r2SCAN gives AgZn4As3 [R-3m] (remark: doubtful: the gap is so narrow that the bands may be crossed or inverted) a calculated smallest valence-to-conduction band gap at the same k-point of 0.428 eV.
mBJ predicts that Ag4TeO4S [P213, No. 198] (under an applied pressure of 5 GPa) has a calculated smallest valence-to-conduction band gap at the same k-point of 1.943 eV.
HSE06 predicts that indium(III) sulfide (In2S3) [Cc, No. 9] (uniaxially strained by -3% along [010]) has a calculated smallest valence-to-conduction band gap at the same k-point of 2.749 eV, a harmonic average of the effective mass of holes over crystal directions of 1.108 mₑ, a strain energy of 1.714 meV per atom and a uniaxial stress σ (positive in tension) of -0.640 GPa. In the lab, unstrained In2S3 (β, I41/amd) shows a smallest direct gap of 2.0 eV (300 K, optical).
optPBE-vdW gives La2Si2O7 [Fd-3m] a calculated smallest valence-to-conduction band gap at the same k-point of 4.166 eV.
r2SCAN+D4 gives SiS2 [I4/mcm] a calculated smallest valence-to-conduction band gap at the same k-point of 3.162 eV.
PBEsol predicts that germanium(IV) sulfide (GeS2) [P3121, No. 152] has a calculated smallest valence-to-conduction band gap at the same k-point of 1.835 eV.
r2SCAN gives Cu4In2Al2S6TeSe [P1, No. 1] (under an applied pressure of 1.5 GPa) a calculated smallest valence-to-conduction band gap at the same k-point of 1.029 eV.
r2SCAN0 predicts that Pb2Cu2ZnO2S2 [I4/mmm, No. 139] has a calculated smallest valence-to-conduction band gap at the same k-point of 2.634 eV.
DD-r2SCANH predicts that CH3N3O2S [P-1, No. 2] (uniaxially strained by +1% along [001]) has a calculated smallest valence-to-conduction band gap at the same k-point of 8.329 eV.
evGW0@r2SCAN predicts that CrVO4-type gallium orthophosphate (using the AlPO4 cell parameters) has a calculated smallest valence-to-conduction band gap at the same k-point of 7.315 eV. Experiment gives unstrained GaPO4 (P3121) a band gap of 7.1 eV.
non-SCC DFTB+LJ (tight binding) gives Chevrel-phase Mo3S4 (uniaxially strained by -2.25% along [1-100]) (remark: doubtful: the cell isn't fully relaxed) a calculated smallest valence-to-conduction band gap at the same k-point of 0.143 eV.
HISS predicts that C24H56BiI9N4 [P-1, No. 2] has a calculated smallest valence-to-conduction band gap at the same k-point of 3.159 eV. Experiment gives C24H56BiI9N4 (P-1) an optical gap of 1.58 eV (absorption onset).
r2SCAN predicts that Au2InAsSe4 [I-4, No. 82] has a calculated smallest valence-to-conduction band gap at the same k-point of 0.878 eV.
TASK predicts that Ga7AlSe5S3 [P3m1, No. 156] (under an applied pressure of 1 GPa) has a calculated smallest valence-to-conduction band gap at the same k-point of 2.541 eV.
HSE06 predicts that C6H28N6S6Sn2 [P-1, No. 2] has a calculated smallest valence-to-conduction band gap at the same k-point of 3.993 eV.
PBEsol predicts that Na2Ba2UO2S4 [P-1, No. 2] (uniaxially strained by +3.6% along [001]) has a calculated smallest valence-to-conduction band gap at the same k-point of 1.305 eV.
HSE06+D3(BJ) predicts that C22H14N2O2S [C2/c] (+1.6% biaxial strain in the (100) plane, other dimensions held) has a calculated smallest valence-to-conduction band gap at the same k-point of 2.480 eV.
evGW@r2SCAN gives ZrGa2F8 [C2/m, No. 12] (using the TiGa2F8 cell parameters) a calculated smallest valence-to-conduction band gap at the same k-point of 8.498 eV.
HSE06+D3 predicts that ScSiS3 [R-3, No. 148] (using the ScSiSe3 cell parameters) has a calculated smallest valence-to-conduction band gap at the same k-point of 2.288 eV.
HSE06 predicts that KGaTe2 [I-42d, No. 122] (using the AgGaTe2 cell parameters) has a calculated smallest valence-to-conduction band gap at the same k-point of 2.872 eV.
rSCAN predicts that Mg4Zn2Se5Te [P3m1, No. 156] has a calculated smallest valence-to-conduction band gap at the same k-point of 1.408 eV.
r2SCANh predicts that SnMg7S6Se2 [P3m1, No. 156] has a calculated smallest valence-to-conduction band gap at the same k-point of 2.118 eV.
GW (G0W0@r2SCAN) gives Ga3Al3Sb2PAs3 [Cm, No. 8] (uniaxially strained by -1.5% along [100]) a calculated smallest valence-to-conduction band gap at the same k-point of 1.849 eV.
DSH predicts that Ca5P8 [C2/m, No. 12] ((001) plane strained biaxially by +1%) has a calculated smallest valence-to-conduction band gap at the same k-point of 2.044 eV.
r2SCANh predicts that Sn2Ge3Se2Te3 [Imm2, No. 44] (uniaxially strained by -1.5% along [001]) has a calculated smallest valence-to-conduction band gap at the same k-point of 0.449 eV.
LDA predicts that Mg2HfZrN4 [P2/m, No. 10] has a calculated smallest valence-to-conduction band gap at the same k-point of 1.091 eV.
GW (G0W0@r2SCAN) predicts that YIn3C3 [P63/mmc, No. 194] has a calculated smallest valence-to-conduction band gap at the same k-point of 0.953 eV.
HSE06+D3(BJ) gives C50H56F4N4S2 [P-1, No. 2] a calculated smallest valence-to-conduction band gap at the same k-point of 0.751 eV.
TPSS gives In4Al2P5As [P3m1] (-1.6% biaxial strain in the (0001) plane) a calculated smallest valence-to-conduction band gap at the same k-point of 0.891 eV.
HSE06+D3(BJ) predicts that C6H4Br2O2Se [Pc, No. 7] (under an applied pressure of 0.5 GPa) has a calculated smallest valence-to-conduction band gap at the same k-point of 4.092 eV.
HSE06 predicts that KAg2PCl6 [R3, No. 146] ((0001) plane strained biaxially by +3%) has a calculated smallest valence-to-conduction band gap at the same k-point of 3.916 eV, a strain energy of 1.193 meV per atom and an avg. in-plane stress (+ = tension) of 0.231 GPa.
WC gives chalcopyrite CuBSe2 [I-42d] (-1.5% biaxial strain in the (001) plane) a calculated smallest valence-to-conduction band gap at the same k-point of 1.471 eV.